DFT results

Crystal; Symmetry; Case; Theory; Remark; Result; observed
Ga6P5As; Pmm2; (100)-plane biaxial strain: -0.8%; MACE-MPA-0 (machine-learned potential); -; "energy relative to the unstrained cell 1.347 meV/atom; mean in-plane stress, positive in tension -1.264 GPa"; -
Ru5Pt3Ag2; Cmmm; +3% [100] uniaxial strain; DFT (PBE); -; volume 15.2 Å³/atom; -
Pt3PdSi4; Pm; +1.5% [100] uniaxial strain; DFT (PBEsol); -; "lattice constant a 5.642 Å; lattice constant b 3.551 Å; lattice constant c 5.941 Å; density 11.22 g/cm³; mean distance to the nearest neighbour 2.430 Å; shortest distance from Pt to its first shell of neighbours 2.423 Å"; -
FeCoNi; P3m1; -; EAM (force field); -; "elastic constant C44 48.96 GPa; Poisson's ratio (Hill average) 0.340; longitudinal speed of sound in a polycrystal 5.179 km/s; transverse speed of sound in a polycrystal 2.548 km/s; elastic Debye temperature 381.0 K"; FeCoNi (alloy, Fm-3m): Poisson's ratio 0.34 (isotropic average from single-crystal sound velocities)
Sn3Si5; Cm; -; r2SCAN+rVV10; -; density of states within about 0.2 eV of the Fermi level 0.115 states/eV per atom; -
Heusler TiCo2Sn; -; -; DFT (PBE); -; formation energy -0.37 eV/atom; formation enthalpy -154 kJ/mol (powder, 298 K, high-temperature direct synthesis calorimetry)
cubic BZO; -; (001) plane strained biaxially by +3%, remaining dimensions unchanged; HSE06 hybrid DFT; -; theoretical band gap 4.34 eV; unstrained BaZrO3 (perovskite, Pm-3m): band gap 5.0 eV (powder, optical spectroscopy)
RbBaI3; Pnma; -; PET-OMAD-S+D3(BJ) (machine-learned potential); -; lowest optical phonon at the zone centre (negative if imaginary) 17.73 cm⁻¹; -
SnGe3O8; Cmmm; -2.4% [010] uniaxial strain; HSE06@PBE; -; theoretical band gap 3.11 eV; -
LaScBr4Cl2; Pm; -1.5% [001] uniaxial strain; DFT (PBEsol); -; volume 28.8 Å³/atom; -
AgCuPdBi; F-43m; -; PET-MAD-S 1.6 (machine-learned potential); -; volume 18.0 Å³/atom; -
CuCd2GaSe4; Cm; -; WC; -; volume 25.5 Å³/atom; -
P2O3; Pccn; -; DFT (PBEsol); -; "density 2.431 g/cm³; mean distance to the nearest neighbour 1.647 Å; lattice constant c 5.006 Å; mean distance from the P site to its 3 nearest neighbours 1.659 Å"; P2O3 (P21/m): density 2.135 g/cm³ (294 K, dilatometry)
NbCrCN; P3m1; -; DFT (PBE); -; elastic Debye temperature 815.6 K; -
antiperovskite Fe3RhN; Pm-3m; -; DFT (PBEsol); -; volume 10.8 Å³/atom; -
PbSi3Ge4; P3m1; -; PET-MAD-S 1.6 (machine-learned potential); -; formation energy 0.14 eV/atom; -
Fe2Co3Ni3; P-4m2; -; DFT (PBE); -; net magnetic moment 1.48 μB/atom; -
Y2Mn2O3S3; P-4m2; -; DFT (PBEsol); -; "density of states within about 0.2 eV of the Fermi level 0.464 states/eV per atom; spin polarisation near the Fermi level -25.91 %; largest spin moment on one atom 3.151 μB"; -
Ga2Se3; P6122; -; DFT (PBEsol); -; volume 24.6 Å³/atom; Ga2Se3 (Cc): volume 24.56 Å³/atom (diffraction)
cubic barium tin oxide; Pm-3m; -; r2SCAN meta-GGA; -; volume 14.2 Å³/atom; volume 13.87 Å³/atom (diffraction)
Bi2InSbTe6; -; 2D sheet, +1% in-plane biaxial strain; HSE03; doubtful; ionization energy 5.55 eV; -
ilmenite-type manganese metagermanate; -; -; HSE06 hybrid DFT; -; theoretical band gap 3.54 eV; -
YSbO4; Cmmm; under an applied pressure of 7.5 GPa; DFT (PBE); -; "lattice constant a 6.798 Å; lattice constant b 7.084 Å; lattice constant c 3.234 Å; density 5.856 g/cm³; mean distance to the nearest neighbour 2.017 Å; mean distance from the Sb site to its 6 nearest neighbours 2.019 Å"; -
alpha-quartz SiO2; P3221; -; revPBE; -; volume 13.9 Å³/atom; volume 12.54 Å³/atom (diffraction)